Compound	Space group	Functional	Remark	Maximum zone-center phonon frequency (no LO-TO splitting) [cm⁻¹]	experiment
Sc2Si4O11	C2	r2SCAN meta-GGA	without LO-TO splitting	1171	-
thallium gallium telluride Tl₂Ga₄Te₉	P4/m	r2SCAN meta-GGA	without LO-TO splitting	229	-
olivine-type Ca₂SiSe₄	-	HSEsol	without LO-TO splitting	457	-
Pr3HfAs2F7	P63/mmc	r2SCAN meta-GGA	without LO-TO splitting	476	-
CaScAsF₂	P3m1	HSEsol	without LO-TO splitting	356	-
mercury beryllium telluride HgBe₄Te₅	I4̄	HSEsol	without LO-TO splitting	490	-
lithium silver niobium oxide Li₃AgNb₄O₁₂	Im3̄	HSE06 hybrid DFT	without LO-TO splitting	872	-
CaGaO(BO₃)	Ccc2	r2SCAN meta-GGA	without LO-TO splitting	1364	-
aluminum oxide Al₂O₃	C2/m	r2SCAN meta-GGA	without LO-TO splitting	951	Al2O3 (corundum, R-3c): highest zone-centre phonon 751 cm⁻¹ (ceramic, Raman backscattering)
Ba3SiO5	I4/mcm	r2SCAN meta-GGA	without LO-TO splitting	898	-
BiCoO(PO₄)	P2₁/c	r2SCAN+U	without LO-TO splitting	1106	-
In₃AsSe₃	Cm	r2SCAN+rVV10	without LO-TO splitting	241	-
bismuth aluminum oxide Bi₃AlO₆	Cmc2₁	r2SCANh	without LO-TO splitting	767	-
VSbO₃	Pnma	r2SCAN+U	without LO-TO splitting	596	-
tungsten oxide WO₃	P2₁/c	r2SCANh	without LO-TO splitting	1095	-
lanthanum gallium aluminum nitride LaGaAlN₃	Cc	r2SCAN meta-GGA	without LO-TO splitting	739	-